According to r2SCAN meta-GGA, AgAsTeO6 in P-31c has a magnetic moment of 0.0 μB per atom.

At the r2SCAN+rVV10 level, TlBi2F7 in P21/c shows a density of 7.85 g/cm³ and a cohesive energy of 3.85 eV/atom.

According to r2SCAN+rVV10, Ba2HOI in Cmme has a bulk modulus of 25 GPa.

At the r2SCAN meta-GGA level, a (001)-oriented surface of Ti3Te2 in I4/mmm shows a work function of 4.1 eV.

According to r2SCAN meta-GGA, a (010)-oriented surface of AlTiNbO6 in Pc has an ionization energy of 8.0 eV.

At the r2SCAN meta-GGA level, AgAl3As2Te2 in P-4m2 shows an electronic permittivity by r2SCAN of 8.01.

According to r2SCAN meta-GGA, bismuth platinate pyrochlore has a bulk modulus of 199 GPa.

According to r2SCAN meta-GGA, Cs2MgF4 in I4/mmm has a shear modulus of 19 GPa and a Young's modulus of 48 GPa.

At the r2SCAN meta-GGA level, disodium cyanamide in C2/m shows a formation energy of -0.6 eV per atom.

Measurements on ThAs (Fm-3m) find a volume of 26.62 Å³/atom (diffraction). At the r2SCAN+rVV10 level, ThAs in Fm-3m shows a volume of 27 Å³ per atom.

At the derived from the RPA on the spins' coupling (on r2SCAN+U's orbitals) level, SrCuF4 in I4/mcm (remark: too small to rank the orders) shows a lead of the best antiparallel order over parallel spins by the RPA of 0.0 meV per magnetic atom.

At the PBEsol+DMFT at 600 K with U = 9 eV, paramagnetic level, YCu3Cr4O12 in Im-3 (u: 9.0, double counting: following, bands: pbesol, kelvin: 600) shows a paramagnet's gap by DMFT of 0.0 eV, a paramagnet's largest lasting local moment along one axis by DMFT of 2.36 μB and a largest instantaneous local moment along one axis by DMFT of 2.68 μB.

At the r2SCAN meta-GGA level, AgCuIn2Sn2S8 in Imm2 shows a bulk modulus of 74 GPa.

According to r2SCAN meta-GGA, Na2O in Fm-3m has a magnetic moment of 0.0 μB per atom.

According to an optimally tuned hybrid (PBE-based, with a spin-orbit correction), sulvanite-type Cu3NbTe4 has a computed excess of the least direct gap over the band gap, by the optimally tuned hybrid of 0.60 eV.

At the PBEsol+DMFT at 1000 K, paramagnetic level, MgMnF6 in R-3 (double counting: following, bands: pbesol, kelvin: 1000) shows a paramagnet's gap by DMFT of 3.29 eV, a paramagnet's largest lasting local moment along one axis by DMFT of 2.95 μB and a largest instantaneous local moment along one axis by DMFT of 3.10 μB.

At the r2SCAN meta-GGA level, SrCuSn2 in Cmcm shows a density of 6.33 g/cm³, an energy above competing phases of -7 meV/atom, a cohesive energy of 3.52 eV/atom and a states at Fermi level of 0.32 per eV per atom.

According to G0W0 from r2SCAN, before the exciton, CaB2C6 in Fmm2 has a computed band gap by G0W0, before the exciton of 1.05 eV.

According to r2SCAN+rVV10, a (130)-oriented surface of Sm4InSe2 in Cmcm has a work function of 3.2 eV.

According to HSE06+D3, Cd3Zn2TeSe4 in Imm2 has a magnetic moment of 0.0 μB per atom.

Experimentally, Mn3(AsO4)2 (phase not stated) has a formation enthalpy of -2366.3 kJ/mol (single crystal, 298.15 K). According to r2SCAN+U, Mn3(AsO4)2 in P21/c has a formation energy of -1.8 eV per atom.

At the r2SCAN+rVV10 level, tellurium hexafluoride in R-3 shows a bulk modulus of 14 GPa.

At the BEEF-vdW level, Sc2Pt in Pnma (compare: elements) shows a formation energy in BEEF-vdW of -0.939 eV per atom and a spread of the formation energy over BEEF-vdW's ensemble of 0.155 eV per atom.

Experimentally, CaZn2N2 (P-3m1) has a band gap of 1.9 eV (crystalline CaZn2N2, powder, 300 K, optical absorption). At the DD-r2SCANH with spin-orbit coupling level, CaZn2N2 in P-3m1 shows a computed band gap of 2.1 eV.

According to r2SCAN meta-GGA, GeMoO2 in R-3m has a bulk modulus of 150 GPa.

According to r2SCAN meta-GGA, a (100)-oriented surface of tribarium silicate in I4/mcm has a surface energy of 0.8 J/m².

According to r2SCAN meta-GGA, Ti4In2C in Pnnm has a largest atomic moment of 0.45 μB, a magnetisation of 0.00 T, a size of the spin polarisation at Fermi level of 0.00 % and a lead of parallel spins over the best other order of -10 meV per magnetic atom.

At the r2SCAN+DMFT at 600 K level, GeV3O9 in Cc shows a share of one kind of magnetic ion in the states at the poorer edge of the gap by DMFT of 30 %.

According to r2SCAN meta-GGA, AlSiCN in Pmc2_1 has a computed band gap of 2.3 eV.

Experimentally, TlGaSe2 (C2/c) has a band gap of 1.93 eV. At the HSE06 hybrid DFT level, TlGaSe2 in I4/mcm shows a computed least direct gap of 1.03 eV and a computed band gap with spin-orbit coupling of 0.83 eV.

At the G0W0 from r2SCAN level, FeZrSbO6 in P4_2nm shows a least direct gap within one spin by G0W0 from r2SCAN of 3.68 eV, a splitting of the conduction edge between the spins by G0W0 from r2SCAN of 0.00 eV, a band gap by G0W0 from r2SCAN of 3.67 eV and a splitting of the valence edge between the spins by G0W0 from r2SCAN of 0.00 eV.

At the r2SCAN meta-GGA level, the (211) surface of CaLa2S4 in I-42d shows a surface energy of 0.7 J/m².